When CsPo (space group Pbam, #55) is calculated with r2SCAN, the hole effective mass (harmonic mean over directions) is 0.570 m_e. When α-SnSe (space group Pnma) (+6.75% shear strain between [100] and [001]) is calculated with SG4, the hole effective mass (harmonic mean over directions) is 0.274 m_e. In the lab, unstrained SnSe (orthorhombic Pnma (layered, black-phosphorus-like)) shows a hole mass of 0.2 m_e (Shubnikov-de Haas oscillations). We ran mTASK on zinc-blende CdS (space group F-43m) (+3% uniaxial strain along [110]) and found that its hole effective mass (harmonic mean over directions) is 0.525 m_e. In experiments on unstrained CdS (wurtzite, P63mc), the hole mass is 0.8 m_e. When C5H4Br2OS2 (space group C2/c, #15) (2 GPa) is calculated with r²SCAN+D3(BJ), the hole effective mass (harmonic mean over directions) is 0.863 m_e. We ran LDA on ordered Pb2CdO2Br0.5Cl1.5 (space group P1, #1) (biaxially strained by -1.5% in the (010) plane) and found that its hole effective mass (harmonic mean over directions) is 1.071 m_e. When CaLiH3 (space group Pm-3m, #221) is calculated with PBEsol+D3(BJ), the hole effective mass (harmonic mean over directions) is 0.238 m_e, the G_VRH is 64.47 GPa, the polycrystalline Young's modulus (Hill) is 139.5 GPa, the elastic stiffness c11 is 153.5 GPa and the elastic stiffness c12 is 6.63 GPa. We ran r2SCAN on InMgAgTe3 (space group Cm, #8) (remark: doubtful) and found that its hole effective mass (harmonic mean over directions) is 0.627 m_e. We ran HISS on RbIBr (space group Cm, #8) (at the lattice parameters of CsIBr) (remark: doubtful) and found that its hole effective mass (harmonic mean over directions) is 0.363 m_e. When Sr6SbP5 (space group P31m, #157) is calculated with BLYP (remark: doubtful: the gap is so narrow that the bands may be inverted), the hole effective mass (harmonic mean over directions) is 0.596 m_e. We ran r2SCAN on Cd5SeTe4 (space group I-4m2) and found that its hole effective mass (harmonic mean over directions) is 0.221 m_e, its G_VRH is 14.22 GPa, its polycrystalline Young's modulus (Hill) is 38.36 GPa, its elastic stiffness c11 is 65.81 GPa and its elastic stiffness c12 is 25.04 GPa. We ran PBEsol on ZnGe2O5 (space group P-1) and found that its hole effective mass (harmonic mean over directions) is 2.571 m_e. When Zn6SnS3Se4 (space group Cm) is calculated with PBEsol, the hole effective mass (harmonic mean over directions) is 0.611 m_e.